r2SCAN predicts that Ba₂SrMg in P4mm has an interband contribution to ε2 at 0.5 eV of 46, an interband contribution to ε2 at 0.75 eV of 41, an interband contribution to ε2 at 1 eV of 25, an interband contribution to ε2 at 1.25 eV of 20, an interband contribution to ε2 at 1.5 eV of 15 and an interband contribution to ε2 at 2 eV of 7.9. HSE06 gives K₃EuGe₂O₇ in P6₃/mmc a theoretical bandgap of 3.8 eV. r2SCAN gives La2Pt4Sb3As in P-4m2 a mean net atomic charge of La from Bader analysis of 1.66 e, a mean net atomic charge of Pt from Bader analysis of -1.04 e, a mean net atomic charge of Sb from Bader analysis of 0.32 e and a mean net atomic charge of As from Bader analysis of -0.12 e. r2SCAN+rVV10 predicts that C₆H₁₆N₂O₆P₂Pb in C2/c has a NN H–O separation of 1.03 angstrom, a NN H–C separation of 1.09 angstrom, a NN N–C separation of 1.47 angstrom, a NN P–O separation of 1.51 angstrom and a NN Pb–O separation of 2.47 angstrom. r2SCAN+U gives Cu₂Fe₅(PO₄)₆ in P1̄ an average volume per atom of 11 Å³/atom. In the lab, it shows a volume of 10.98 Å³/atom (diffraction). r2SCAN predicts that Sr₆PdCu in R3̄ has a formation energy per atom of -0.2 eV atom⁻¹. r2SCAN gives Sr₃RhIn₃Sn₂ in P6̄2m a NN Rh–In separation of 2.97 angstrom, a NN In–Sn separation of 3.08 angstrom and a NN Sr–Rh separation of 3.10 angstrom. r2SCAN gives LaYCu₂O₂Te₂ in P4mm a DOS effective mass md* of the conduction band of 2.2 m₀, an effective density of states in the conduction band at 300 K of 8.4e+19 cm^-3, a gap to the next-higher conduction band of 0.35 eV, a hole mass of 0.56 m₀, a mdh* of 2.0 m₀ and a NV (300 K) of 7.3e+19 cm^-3. r2SCAN+U predicts that Mg₁₄FeCrO₁₆ in Pmmm has a second-order elastic constant C11 of 300 GPa, a second-order elastic constant C12 of 107 GPa, a second-order elastic constant C13 of 115 GPa, a second-order elastic constant C22 of 317 GPa, a second-order elastic constant C23 of 88.6 GPa and a second-order elastic constant C33 of 269 GPa. r2SCAN gives Ba₂Pd₂Ga in C2/c an interband contribution to ε2 at 3 eV of 7.9 and an interband contribution to ε2 at 5 eV of 4.9. r2SCAN predicts that TaNbNi14 in P4/mmm has a density of states at the Fermi level with spin-orbit coupling of 0.76 per eV per atom and an atomisation energy per atom including spin-orbit effects of 4.99 eV atom⁻¹. r2SCAN gives Ta4NbV in C2/m a bare plasma frequency ωpl of 3.70 eV, a Fermi-surface rms average of vF of 2.88 ×10⁵ m/s, an electrical resistivity times electron MFP of 11.5 ×10⁻¹⁶ Ω m², a smallest intraband plasma frequency of 3.60 eV, an ωp,max of 3.77 eV and a ρ × λ (best axis) of 10.9 ×10⁻¹⁶ Ω m².